DFT results

ZrSSe (space group P2/m), sheet, 1 layer
functional: rVV10
ionization energy: 5.98 eV

Zr3TiNi4In2Sb2 (space group C2, monoclinic)
functional: r2SCAN meta-GGA
ΔH_mix relative to Ti2Ni2InSb (I-42d) and Zr2Ni2InSb (I-42d): 11.63 meV per atom

Ba2SrCd6N6 (space group P-31m, trigonal)
functional: PET-MAD-S 1.6 (machine-learned potential)
polycrystalline transverse sound velocity: 2.659 km s⁻¹
Debye temperature derived from elastic moduli: 339.0 K

D019 WCo3 (space group P63/mmc), Li substituting for Co, 1 in 18
functional: optPBE-vdW
remark: doubtful: it includes the strain energy of another functional's geometry
substitution energy: 1.10 eV

Nb4SnC2P (space group P-6m2), (11-20) surface, 8.1 Å film
functional: HSE06 hybrid DFT
remark: doubtful: it includes the strain energy of another functional's geometry
E_surf: 2.46 J/m²

La3Rh2AgIn3 (space group P31m), neutral La-on-In antisite, 27-atom cell, from the pure elements
functional: PET-MAD-S 1.6 (machine-learned potential)
formation energy E_f: 1.03 eV

(100)-oriented MgZn3O4 surface (space group Cmcm, orthorhombic), d_slab = 7.8 Å
functional: DFT (PBEsol)
computed VBM–CBM gap: 0.00 eV
lab value: MgZn3O4 (alloy, P63mc): band gap 3.83 eV (film, optical absorption)

MgLa2Ga2, (100) film, ~8 Å thick, indexed on the ordered crystal's axes, outermost Ga replaced by Sn
functional: DFT (PBEsol)
density of states within about 0.2 eV of the Fermi energy: 0.920 states/eV per atom

GeAs2Te4 (space group R-3m), Fe substituting for Ge, 14.3% Fe
functional: HSE06 hybrid DFT
cell spin magnetic moment: 4 μ_B
largest local spin magnetic moment μ_spin: 3.519 μ_B

(110)-oriented Ba2MgSeO6 surface (space group Fm-3m, cubic), d_slab = 8.4 Å
functional: r2SCAN meta-GGA
E_surf: 1.20 J/m²

Ga4P3As (space group Pm, monoclinic), neutral missing P atom (v_P) (site 4 of 6), supercell of 32 atoms
functional: r2SCAN+rVV10
computed HOMO-LUMO energy gap ΔE_HL: 0.000 eV

GdCo2B2 (space group I4/mmm)
functional: DFT (PBEsol)
density of states within about 0.2 eV of the Fermi energy: 0.357 states/eV per atom
electron spin polarization in an energy window around E_F: 2.05 %
largest local spin magnetic moment μ_spin: 6.982 μ_B

SrCaAuAg, (110) film, ≈8 Å thick, Ag → Zn substitution at the outermost Ag sites
functional: HISS
computed VBM–CBM gap: 0.00 eV

(100)-oriented D022 MoNi3 surface (space group I4/mmm, tetragonal), d_slab = 7.1 Å
functional: r2SCAN meta-GGA
workfunction: 4.84 eV

(110)-oriented WIr2Ga surface (space group P4/mmm, tetragonal), d_slab = 10.0 Å
functional: PET-OMAD-S (machine-learned potential)
E_surf: 2.62 J/m²

Cd2Hg3ZnSe6 (space group P3m1), neutral Se-on-Hg antisite (site 3 of 3), 36-atom cell
functional: HSEsol
computed maximum gap around the Fermi energy: 0.790 eV
computed HOMO-LUMO energy gap ΔE_HL: 0.790 eV

LiInRh4O8 (space group F-43m, cubic), neutral H at an interstitial site (H_i), 28-atom cell, chemical potentials of the pure elements
functional: HSE06 hybrid DFT
remark: doubtful: it includes the strain energy of another functional's geometry
formation energy E_f: 1.42 eV

TaTe3 (space group P21/m, monoclinic), sheet, 1-layer-thick film
functional: optB86b-vdW
remark: doubtful: it includes the strain energy of another functional's geometry
formation energy: -0.20 eV atom⁻¹

Fe4RhPd4 (space group I4/mmm, tetragonal)
functional: BLYP
density of states within about 0.2 eV of the Fermi energy: 1.127 states/eV per atom
electron spin polarization in an energy window around E_F: -65.89 %
largest local spin magnetic moment μ_spin: 2.972 μ_B

Zr2TiVN4 (space group R3m), (11-20) surface, 6.2 Å film
functional: DFT (PBEsol)
workfunction: 3.11 eV

(110)-oriented ScAlN2 surface (space group P4/nmm, tetragonal), d_slab = 10.8 Å
functional: HSE06 hybrid DFT
E_surf: 1.02 J/m²

Ag2CuSnS4 (space group I-4, tetragonal), Bi substitutional on Sn (Bi_Sn), substitution level 1/4
functional: HSE06 hybrid DFT
density of states within about 0.4 eV of the Fermi energy: 0.454 states/eV per atom

Ti16Cu2Ag9 (space group C2/m, monoclinic), two widely spaced dopants
functional: r2SCAN meta-GGA
density of states within about 0.4 eV of the Fermi energy: 0.798 states/eV per atom
energy change ΔE on forming the pair from isolated defects: 0.065 eV

SrMg9Y2 (space group C2/m, monoclinic), Ca substitutional on Mg (Ca_Mg) (site 2 of 3), substitution level 1/27
functional: MACE-MPA-0 (machine-learned potential)
substitution energy: 0.41 eV